Crystal	Space group	Theory	Remark	Formation energy from the elements [eV per atom]	experiment
tetragonal TiCo2Ni	P4/mmm, #123	LAK	doubtful: it includes the strain energy of another functional's geometry	-0.12	-
rhombohedral Li2CoMn3O8	R-3m, #166	DFT-PBE	-	-1.76	-
orthorhombic V4Bi2O9	Pbam, #55	PBE+U	-	-2.20	-
tetragonal NbZrWN3	I4mm, #107	MACE-MPA-0 (machine-learned potential)	-	-0.95	-
orthorhombic palladium disulfide	-	optB88-vdW	-	-0.40	formation enthalpy -78.21 kJ/mol, or -0.2702 eV/atom (298 K, experimental value quoted from the compilation of Kubaschewski et al.)
Ga3P2As	P3m1	DFT (r2SCAN)	-	-0.49	-
cubic Zr6Ni16Ga6Ge	Fm-3m, #225	DFT-PBE	-	-0.55	-
monoclinic MgInGaSnN4	Pm, #6	DFT-PBE	doubtful: it includes the strain energy of another functional's geometry	-0.19	-
SbTaC2	P63mc	DFT (r2SCAN)	-	0.54	-
tetragonal Sr2ZrHfO6	P4/mbm, #127	MACE-MPA-0+D3(BJ) (machine-learned potential)	-	-3.56	-
rhombohedral Sn2PbSi	R3m, #160	DFT-PBE	-	0.21	-
trigonal ScGe2SbTe5	P3m1, #156	DFT (LDA)	-	-0.43	-